Calculated properties

Q: What does r2SCAN give for NiMn in Pmmn, no. 59?
A: The volume is 10.4 Å³ per atom.
Experimentally, NiMn (P4/mmm) has a volume of 11.89 Å³/atom (diffraction).